First-principles data

[PET-OMat-S (machine-learned potential)] Li2Pt7Pd7 (Cm): E_form = -0.23 eV atom⁻¹
[DFT-r2SCAN] TaMo2CN2 (Amm2, orthorhombic): V/N = 10.4 Å³ per atom
[PET-OMat-S (machine-learned potential)] GeSe, nanosheet, biaxial in-plane strain ε = +1.5%: E_strain = 2.778 meV per atom, average in-plane stress (tensile positive) = 0.664 N/m
[MACE-MPA-0 (machine-learned potential)] Ni2CuSn (Ama2, orthorhombic), +0.5% biaxial strain parallel to (001): V/N = 13.4 Å³ per atom; vs expt.: unstrained Ni2CuSn (Fm-3m): volume 13.05 Å³/atom (diffraction)
[PBE+D3(BJ)] WVS2Te2 (P3m1, trigonal), under biaxial strain of +4.5% in the (0001) plane, other dimensions fixed: nearest-neighbor distance averaged over all atoms = 2.526 angstrom, shortest V nearest-neighbour distance = 2.385 angstrom, longest V bond length in the first coordination shell = 2.385 angstrom
[MACE-MPA-0 (machine-learned potential)] SrTiO3 (R3m): V/N = 12.4 Å³ per atom; vs expt.: SrTiO3 (Pm-3m): volume 11.91 Å³/atom (diffraction)
[HSE03] CuPF4 (R-3m, rhombohedral): theoretical direct band gap = 1.437 eV
[DFT-r2SCAN] NbW2MoSe8 (Imm2, orthorhombic), +0.75% biaxial strain parallel to (010) (remark: doubtful): DOS near EF (about ±0.4 eV) = 0.262 states/eV per atom
[DFT (LDA)] elpasolite Cs2KInF6, shear strain of +1.5% between the [110] and [001] directions: E_strain = 0.201 meV per atom, shear stress τ = 0.224 GPa
[DFT (LDA)] Li3OCl (Pm-3m, cubic): ε∞ (isotropic average) = 3.254
[PBE+D3(BJ)] VSnS3Se (P21/m, monoclinic), +1.5% uniaxial strain parallel to [001]: V/N = 20.6 Å³ per atom
[BLYP] SrSc2NbO6 (R32, rhombohedral), 6 GPa: DOS at EF = 0.642 states/eV per atom
[DFT-PBE] V2TaMoP4 (P-6m2, hexagonal), under biaxial strain of -3% in the (0001) plane, other dimensions fixed: nearest-neighbor distance averaged over all atoms = 2.382 angstrom, shortest Mo nearest-neighbour distance = 2.425 angstrom, longest Mo bond length in the first coordination shell = 2.427 angstrom
[DFT-PBE] MgSnN2 (R3m, rhombohedral): E_form = -0.22 eV atom⁻¹
[WC] CaZn5 (P6/mmm): E_form = -0.25 eV atom⁻¹; vs expt.: formation enthalpy -138.1 kJ/mol (ξ)
[DFT-PBEsol] PtNi3 (Pm-3m, cubic), cell parameters taken from MnNi3: second-order elastic constant C44 = 191.3 GPa, largest atomic spin magnetic moment = 0.567 Bohr magnetons